Computed values

L12 MgPt3 by PBEsol → mean atomic volume 14.9 Å^3/atom [experiment: MgPt3 (P4/mmm): volume = 14.00 Å³/atom (diffraction)]
monoclinic SrY4Se5 (space group C2/m), (110) facet, 7.7 Å thick by r²SCAN → near-Fermi-level density of states (DOS, window half-width ≈ 0.2 eV) 0.569 states/eV per atom